First-principles data

monoclinic ZnMg₃Si₄N₈ (C2)
functional: PBEsol
remark: doubtful: it relaxed to a cell whose proportions differ from the given one's by over 8%
conduction-band effective mass: 0.40 m_0

hexagonal Mo₃CsTe₃ (P6₃/m), (101̄0)-oriented surface, 8.7 Å slab
functional: revTPSS
remark: doubtful
E_vac − E_F: 2.80 eV

orthorhombic Y₄AsSe₃ (Cmmm), neutral native Se interstitial, vs. pure elements, 32 atoms/cell
functional: HSE06
remark: doubtful: it includes the strain energy of another functional's geometry
E_f: 1.28 eV

Na2LaYTe2S2 (P2/m)
functional: optB88-vdW
remark: doubtful
conduction-band effective mass: 0.46 m_0

InPd₂Zr, slab cut parallel to the (110) plane, approx. thickness 7 Å, Al instead of the outermost In
functional: BLYP
E_vac − E_F: 3.83 eV

hexagonal AlNi₂Ti (P6₃/mmc), neutral Ti vacancy, vs. pure elements, 32 atoms/cell
functional: HSE06
remark: doubtful: it includes the strain energy of another functional's geometry
E_f: 4.26 eV

tetragonal SnGa₄Zn₃Ba₂ (P4̄m2), neutral Ga vacancy (site 2 of 3), vs. pure elements, 30 atoms/cell
functional: SOGGA
remark: doubtful: it includes the strain energy of another functional's geometry
E_f: 1.24 eV

rhombohedral Al₈InSr₅ (R3̄m), neutral In-on-Sr antisite defect (18-fold site), 28 atoms per supercell
functional: r2SCAN
density of electronic states g(E) within roughly 0.4 eV on either side of the Fermi level: 0.414 states/eV per atom

KLuW2O8 (C2/c)
functional: r2SCANh
calculated largest energy gap near the Fermi level: 4.822 eV
calculated energy of the lowest unoccupied state relative to the highest occupied state: 4.822 eV

monoclinic Cu₂MgSiSSe₃ (Cm), (010)-oriented surface, 4.0 Å slab
functional: HSE06
average nearest-neighbor distance ⟨d_NN⟩: 2.267 Å
slab thickness between the outermost nuclei: 3.741 Å
minimum distance between any two atoms: 2.180 Å

Ga2BAs3 (I-4m2), (100) surface, 5.6 Å film
functional: r2SCAN+D3(BJ)
surface formation energy: 0.98 J m-2

monoclinic CrV₂S₆ (C2/m), two-dimensional crystal, 1L
functional: LDA
remark: doubtful: it includes the strain energy of another functional's geometry
ΔH_f: -0.86 eV/atom

Sr4Ca3 (I4/mmm)
functional: r2SCAN
a: 4.699 Å
c: 31.99 Å
ρ_calc: 2.214 g/cm³
average nearest-neighbor distance ⟨d_NN⟩: 3.968 Å
minimum distance between any two atoms: 3.866 Å

monoclinic GaIn₂AlMg₁₀Ca₂ (C2)
functional: LDA
remark: doubtful: it includes the strain energy of another functional's geometry
ΔH_mix relative to CaMg₅InGa (C2/c) and CaMg₅AlIn (C2/c): 0.534 meV atom⁻¹

ruthenium, Hf substitutional, on 1 of 36 sublattice sites
functional: r2SCAN
ΔE_sub: -0.51 eV

CuGa2AsTe2 (I-4m2), (100) surface, 8.3 Å film
functional: PBEsol
surface formation energy: 0.51 J m-2

CsRbTeSe (P3m1), neutral Te interstitial, 36-atom cell
functional: MS1
calculated largest energy gap near the Fermi level: 1.018 eV
calculated energy of the lowest unoccupied state relative to the highest occupied state: 1.018 eV

tetragonal Ga₄Cu₃Sr₂Ge (P4̄m2)
functional: WC
density of electronic states g(E) within roughly 0.4 eV on either side of the Fermi level: 0.406 states/eV per atom

KAuCdS2 (P2/c), (010) surface, 16.0 Å film
functional: PBEsol
surface formation energy: 0.47 J m-2

rhombohedral gallium(II) sulfide (R3̄m)
functional: HSE06+D3(BJ)
calculated largest energy gap near the Fermi level: 2.449 eV
calculated energy of the lowest unoccupied state relative to the highest occupied state: 2.449 eV
expt.: GaS (3-layer polytype, R-3m): band gap 2.55 eV (film, room-temperature photoluminescence)

orthorhombic Fe₂LaPN (Cmcm), (100)-oriented surface, 3.7 Å slab
functional: PBEsol
E_vac − E_F: 3.48 eV

Al5P4As (Cm), neutral P vacancy (site 3 of 4), 50-atom cell
functional: DD-r2SCANH
calculated largest energy gap near the Fermi level: 1.331 eV
net spin magnetic moment per cell: 1 μ_B
largest atomic spin magnetic moment: 0.128 μ_B

cubic Pt₇Sc (Fm3̄m), neutral Pt vacancy (next to 12 Pt), 32 atoms per supercell
functional: r2SCAN+SOC
density of electronic states g(E) within roughly 0.4 eV on either side of the Fermi level: 0.950 states/eV per atom

Bi₅SbS₃Te₆, neutral S vacancy (site 2 of 3) in a sheet, 30 atoms per supercell
functional: PBEsol
remark: doubtful
CBM depth below vacuum: 4.36 eV